First-principles data

When monoclinic C13H13N3OS in P2_1, No. 4 is calculated with r²SCAN+rVV10, the volume is 9 Å³ per atom.

When tetragonal AsMnORh in P4/nmm, No. 129 is calculated with r²SCAN+rVV10, the volume is 17 Å³ per atom.

We ran r²SCAN on monoclinic Ag2Ba3In3 in C2/m, No. 12 and found that its volume is 34 Å³ per atom.

When cubic EuGdH6Ru in F-43m, No. 216 is calculated with r²SCAN, the volume is 11 Å³ per atom.

We ran r²SCAN+U+rVV10 on monoclinic Br3FrTi in C2/m, No. 12 and found that its volume is 33 Å³ per atom.

We ran r²SCAN+rVV10 on orthorhombic F5HfIn in Immm, No. 71 and found that its volume is 16 Å³ per atom.

We ran r²SCAN+rVV10 on monoclinic Gd2Te4Y in P2/m, No. 10 and found that its volume is 33 Å³ per atom.

When tetragonal Ir4Mo5Ni in P4/mmm, No. 123 is calculated with r²SCAN, the volume is 14 Å³ per atom.

We ran r²SCAN on tetragonal In7SnSr2 in P-4m2, No. 115 and found that its volume is 30 Å³ per atom.

When monoclinic InSTl in P2_1/m, No. 11 is calculated with r²SCAN+rVV10, the volume is 28 Å³ per atom.

When monoclinic CaCuO5Te in C2/c, No. 15 is calculated with r²SCAN+U, the volume is 13 Å³ per atom.

When Ba3Pd4In4 in I-43m is calculated with r²SCAN, the volume is 27 Å³ per atom.

As measured, AgPt3 (Pm-3m) has a volume of 14.83 Å³/atom (diffraction). When orthorhombic AgPt3 in Cmmm, No. 65 is calculated with r²SCAN, the volume is 16 Å³ per atom.

When tetragonal Al8Fe4Sr in I4/mmm, No. 139 is calculated with r²SCAN, the volume is 15 Å³ per atom.

We ran r²SCAN on monoclinic As2CuLi2 in C2/m, No. 12 and found that its volume is 17 Å³ per atom.

As measured, Al3ITe3 (Pnma) has a volume of 32.67 Å³/atom (diffraction). When orthorhombic Al3ITe3 in Pnma, No. 62 is calculated with r²SCAN+rVV10, the volume is 33 Å³ per atom.

When orthorhombic Ag7GaSn2Zn2 in Cmmm, No. 65 is calculated with r²SCAN, the volume is 18 Å³ per atom.

We ran r²SCAN on monoclinic Ga4La3Zn7 in C2/m, No. 12 and found that its volume is 20 Å³ per atom.

When rhombohedral Au3Ni3Te8 in R-3m, No. 166 is calculated with r²SCAN+rVV10, the volume is 25 Å³ per atom.

When Sc6RhO12 in R-3 is calculated with r²SCAN, the volume is 11 Å³ per atom.

When rhombohedral Cr3Mn3S8 in R-3m, No. 166 is calculated with r²SCAN, the volume is 19 Å³ per atom.

We ran r²SCAN on Ba2CuOsO6 in I4/mmm and found that its volume is 13 Å³ per atom.

We ran r²SCAN+rVV10 on Sn3TeSe6 in P21/m and found that its volume is 28 Å³ per atom.

We ran r²SCAN+U on orthorhombic F8Ni2SrZn in Cmmm, No. 65 and found that its volume is 13 Å³ per atom.

Experimentally, RuO2 (P42/mnm) has a volume of 10.46 Å³/atom (diffraction). When monoclinic ruthenium oxide in C2/m, No. 12 is calculated with r²SCAN, the volume is 11 Å³ per atom.

When BaZrO3 (Pm-3m) is measured, the volume is 14.73 Å³/atom (diffraction). When orthorhombic BZO in Imma, No. 74 is calculated with r²SCAN, the volume is 15 Å³ per atom.

We ran r²SCAN+U on cubic K4O12PaPu3 in Im-3m, No. 229 and found that its volume is 16 Å³ per atom.

We ran r²SCAN on Ag4TeS4 in I4/m and found that its volume is 24 Å³ per atom.

We ran r²SCAN+rVV10 on ZnGaAlTe2Se2 in P1 and found that its volume is 27 Å³ per atom.

We ran r²SCAN+rVV10 on RbSmS4 in P4/nbm and found that its volume is 25 Å³ per atom.

We ran r²SCAN on Sr2ZnIn in P4/mmm and found that its volume is 32 Å³ per atom.

Experimentally, Li2MgPb (Fm-3m) has a volume of 19.49 Å³/atom (diffraction). We ran r²SCAN on cubic Li2MgPb in Fm-3m, No. 225 and found that its volume is 19 Å³ per atom.